DFT results

Al2Ga2STe5 [Cm]
functional: r2SCAN
V/N: 30.6 A^3/atom

niobium telluride (Nb5Te4) [I4/m], (001)-plane biaxial strain: -0.5%
functional: PBEsol
V/N: 21.1 A^3/atom
observed: unstrained Nb5Te4 (I4/m): volume = 21.63 Å³/atom (diffraction)

Pb3Si3N8 [P-6]
functional: r2SCAN
V/N: 13.8 A^3/atom

In4Al3P5As2 [R3m], at 6 GPa
functional: PBEsol
V/N: 22.2 A^3/atom

defect chalcopyrite HgGa2Te4
functional: r2SCAN
V/N: 32.7 A^3/atom

calcium iron iridium germanide (CaFeIrGe2) [F222], F222 atomic arrangement
functional: PET-OMat-S (machine-learned potential)
V/N: 17.6 A^3/atom

cadmium lanthanum manganese oxide (CdLa2MnO6) [R3], R3 atomic arrangement with 71% mixed pairs
functional: MACE-MPA-0 (machine-learned potential)
V/N: 14.1 A^3/atom

NaSrHfNbO6 [F-43m]
functional: SevenNet-0+D3(BJ) (machine-learned potential)
V/N: 13.4 A^3/atom

Ti4CuNi [P4/mmm]
functional: r²SCAN+rVV10
V/N: 14.7 A^3/atom

strontium carbide (Sr3C) [Cmme]
functional: N12
V/N: 35.8 A^3/atom

Mn4Co8ZnIn3 intermetallic [Pm-3m]
functional: r2SCAN
remark: doubtful
V/N: 13.1 A^3/atom

IF5 [Cmc21], (001)-plane biaxial strain: +2%
functional: r²SCAN+D3(BJ)
V/N: 16.1 A^3/atom
observed: unstrained IF5 (C2/c): volume = 15.91 Å³/atom (diffraction)

manganese gallium germanide (Mn5Ga2Ge) [I-4m2], (001)-plane biaxial strain: -1%
functional: PBEsol
remark: not the ground state
V/N: 12.1 A^3/atom

Ti2ZrTaW4Si4 [Amm2]
functional: PBEsol
V/N: 15.0 A^3/atom

Pb6Se5 [C2/m]
functional: r2SCAN
V/N: 30.6 A^3/atom

neodymium rhodium germanide (NdRh6Ge4) [P-6m2]
functional: SevenNet-0 (machine-learned potential)
V/N: 16.1 A^3/atom

HgGaSbTe [R3m]
functional: SevenNet-l3i5 (machine-learned potential)
V/N: 33.2 A^3/atom

silver bromide (AgBr3) [R-3m]
functional: PBEsol
V/N: 30.1 A^3/atom

TiRhPtCu intermetallic [Pmmm]
functional: r2SCAN
V/N: 13.8 A^3/atom

hafnium palladium silicide (HfPd3Si5) [Imm2]
functional: PBEsol
V/N: 16.7 A^3/atom

C13H10N4O5 [C2], at 2 GPa
functional: r²SCAN+D3(BJ)
V/N: 8.7 A^3/atom
observed: C13H10N4O5 (C2) at ambient pressure: volume = 9.89 Å³/atom (120 K, diffraction)

lutetium silver oxide (LuAgO2) [P63/mmc]
functional: BEEF-vdW
V/N: 16.4 A^3/atom

TaCu2Al5 [I4/mmm], at 6 GPa
functional: vdW-DF3-opt1
V/N: 13.8 A^3/atom

rubidium magnesium chromium bromide (RbMgCrBr6) [P312]
functional: r2SCAN
V/N: 33.5 A^3/atom

C49 TiSi2
functional: r2SCAN
V/N: 14.2 A^3/atom
observed: TiSi2 (Fddd): volume = 14.14 Å³/atom (diffraction)

Al5N3PAs [C222]
functional: PBEsol
V/N: 14.1 A^3/atom

Y2Cu2In [P4/mbm], +2.4% uniaxial strain along [110]
functional: HSE06
V/N: 21.6 A^3/atom

VFeIrNi intermetallic [Pmmm], (001)-plane biaxial strain: +0.5%
functional: PBEsol
remark: doubtful
V/N: 12.0 A^3/atom

BaRu2Ga5 intermetallic [Immm], (001)-plane biaxial strain: +0.5%
functional: MACE-MPA-0 (machine-learned potential)
V/N: 20.9 A^3/atom

Rh2NiCuAl4 intermetallic [Amm2], at 5 gigapascals
functional: r2SCAN
V/N: 12.5 A^3/atom

palladium arsenide (Pd2As) [Cmc21], (001)-plane biaxial strain: -1.2%
functional: PBEsol
V/N: 15.0 A^3/atom
observed: unstrained Pd2As (Cmc21): volume = 14.98 Å³/atom (diffraction)

C8H8ClNO6 [P-1]
functional: PET-MAD-S 1.6+D3(BJ) (machine-learned potential)
V/N: 9.9 A^3/atom
observed: volume = 10.37 Å³/atom (223 K, diffraction)